Calculated properties

r2SCAN+rVV10 run on K2 O3 Sn2 [P4₂/nnm] finished: enthalpy of formation = -1.6 eV atom⁻¹
the study of adsorption in BEEF-vdW (on RPBE's structures) run on B1 Pd2(110) [Pbcn] finished: BEEF-vdW error estimate for E_ads(H) = 0.06 eV, BEEF-vdW error estimate for E_ads(S) = 0.12 eV, BEEF-vdW ensemble standard deviation of E_ads(H) − E_ads(S) = 0.09 eV
r2SCAN run on magnesium orthotitanate [Pnma] finished: bulk modulus B0 = 115 GPa; vs experiment: Mg2TiO4 (cubic inverse spinel, Fd-3m): bulk modulus = 152 GPa (ultrasonic measurements)
r2SCAN+U run on Cu2 Fe4 La1 Ni1 O12 [Immm] finished: enthalpy of formation = -1.6 eV atom⁻¹
r2SCAN run on Cu1 Mo3 Te4(001) [P1̄], slab: large finished: H adsorption energy (r2SCAN) = 0.43 eV, S adsorption energy (r2SCAN) = 0.19 eV, r²SCAN adsorption energy difference ΔE_H* − ΔE_S* = 0.24 eV
PBEsol run on B3 Ba4 N6 Na1 [Im3̄m] finished: total magnetic moment per atom = 0.0 μB/atom
r2SCAN run on Ca1 Nd3 O12 Ru4 [Pm] finished: ρ_calc = 7.41 g/cc, signed distance to the hull of all other phases (positive above) = 35 meV atom⁻¹, electronic density of states at the Fermi level N(EF) = 0.35 per eV per atom
r2SCAN+rVV10 run on Au1 Mg1 Te2(112̄2) [P3̄m1] (remark: perhaps lowered by a distortion) finished: specific surface energy = 0.3 J m⁻²